[revPBE] PdSn4(110) surface [Ccce, #68], d_slab = 8.6 Å: surface energy = 0.45 J/m²
[DFT (LDA)] TiMoS2Se2 [P3m1, #156], neutral sulfur-on-selenium antisite defect (next to 3 Ti), 24-site supercell, all Δμ = 0 relative to the elemental phases (remark: doubtful: it includes the strain energy of another functional's geometry): defect formation energy = -0.47 eV
[HSE06@PBE] BiSbSeTe2 [C2/m], sheet, 3 layers: electron affinity = 4.39 eV
[RPBE] face-centered cubic Pd(111) surface, d_slab = 4.5 Å: work function = 5.04 eV [measured: work function = 5.67 eV ((111) face, from a review of measurements)]
[DFT (r2SCAN)] Al7AsSb6 [R3m, #160], neutral aluminum-site vacancy (site 3 of 7), 42-site supercell, all Δμ = 0 relative to the elemental phases: defect formation energy = 3.19 eV
[DFT-PBEsol] HgGeSb2 [R3m, #160], tin at the antimony position (next to 3 Ge and 1 Hg), 1 of 14 replaced: density of states within about 0.4 eV of the Fermi level = 0.333 states/eV per atom
[HSE03] BN [P-6m2, #187], nanosheet, 2-layer slab: calculated band gap = 5.54 eV [measured: BN (P-6m2): optical gap = 5.83 eV (film, 1 layer, UV-vis absorption)]
[MACE-MPA-0 (machine-learned potential)] rock-salt TbSe [Fm-3m], (110) surface, 4.1 Å film: surface energy = 0.71 J/m²
[DFT (r2SCAN)] Na2Al2SiGe [P4mm]: density of states within about 0.4 eV of the Fermi level = 0.114 states/eV per atom
[DFT (r2SCAN)] Zn3InAlO6 [R3m], Tl substituting for Zn (site 1 of 3), 1 in 12 (remark: doubtful): net spin moment of the cell = 0.125 μB, largest spin moment on one atom = 0.019 μB
[PBE0] SnGeSi2O8 [C2], Sb substituting for Ge, 1 in 4 (remark: doubtful): calculated widest gap near the Fermi level = 2.709 eV
[PBE+D3(BJ)] β-Si3N4 (remark: doubtful: it includes the strain energy of another functional's geometry): energy of formation = -1.22 eV per atom [measured: formation enthalpy = -828 kJ/mol, or -1.226 eV/atom (powder, 298.15 K, fluorine combustion calorimetry)]